DFT results

PbCdSSe [P3m1] was studied in DFT (LDA) (remark: doubtful: it includes the strain energy of another functional's geometry), where its ΔH_f equals -0.4 eV per atom. orthorhombic GeS [Pnma] was studied in rVV10, where its ΔH_f equals -0.4 eV per atom. In experiments on it, the formation enthalpy is -69 kJ/mol, or -0.358 eV/atom (298 K). NiPt [Pm-3m] was studied in LAK (remark: doubtful: it includes the strain energy of another functional's geometry), where its ΔH_f equals 0.0 eV per atom. Measurements on NiPt (P4/mmm) find a formation enthalpy of -19 kJ/mol (298 K, calorimetry). Within r²SCAN+D3(BJ), ordered ZnGe0.5Si0.5N2 [Pc] (remark: doubtful: it includes the strain energy of another functional's geometry) is found to have a ΔH_f of -0.7 eV per atom. Within rev-vdW-DF2, WMo3S2Te6 [Imm2] is found to have a ΔH_f of -0.4 eV per atom. Al2ScYN4 [R-3m] was studied in WC (remark: doubtful: it includes the strain energy of another functional's geometry), where its ΔH_f equals -1.5 eV per atom. CuYKO3 [Imm2] was studied in DFT-PBEsol, where its ΔH_f equals -1.9 eV per atom. Within PET-OMat-S (machine-learned potential), BiInCo3Ag [P-6m2] is found to have a ΔH_f of 0.5 eV per atom.